crystal & symmetry & case & method & remark & result & lab value \\
\hline
CuAl & P$\bar{6}$m2, No. 187 & +1.6% biaxial strain in the (0001) plane & SevenNet-l3i5 (machine-learned potential) & - & average volume per atom 13.7 Å3/atom & unstrained CuAl (C2/m): volume = 14.03 Å³/atom (diffraction) \\
ordered Mg$_{0.75}$Zn$_{0.25}$O & Cmmm, No. 65 & - & rigid-ion Morse (force field) & - & Voigt–Reuss–Hill shear modulus 103.6 GPa; Young's modulus E in the Hill approximation 259.1 GPa; relative total energy (R$\bar{3}$m phase taken as zero) 0.45 meV/atom & - \\
Zn$_{2}$MnLa & P4/mmm, No. 123 & spins alternating (110) planes & PW91 & - & mean density of states in a window of roughly ±0.4 eV centred on E$_{F}$ 0.887 states/eV per atom; max. atomic spin moment m$_{s}$ 3.405 μB & - \\
TaSbO5 & Amm2 & - & PBEsol & - & hole eff. mass (directional harmonic avg.) 1.944 m_e; maximum phonon frequency at Γ (simulation cell) 985.8 cm^-1 & - \\
BiLaBaH$_{8}$ & C2, No. 5 & - & PBEsol+D3(BJ) & doubtful: it includes the strain energy of another functional's geometry & formation energy per atom -0.26 eV/atom & - \\
VO2 & I41/amd & - & vdW-DF-C09 & - & net magnetic moment μ 0.33 Bohr magnetons per atom & - \\
Zr$_{2}$NbScF$_{6}$ & Amm2, No. 38 & at 6 GPa & PBEsol0 & - & calculated E$_{g}$ 0.00 eV & - \\
K$_{2}$GeWF$_{12}$ & Cmmm, No. 65 & - & LDA & - & average volume per atom 14.7 Å3/atom & - \\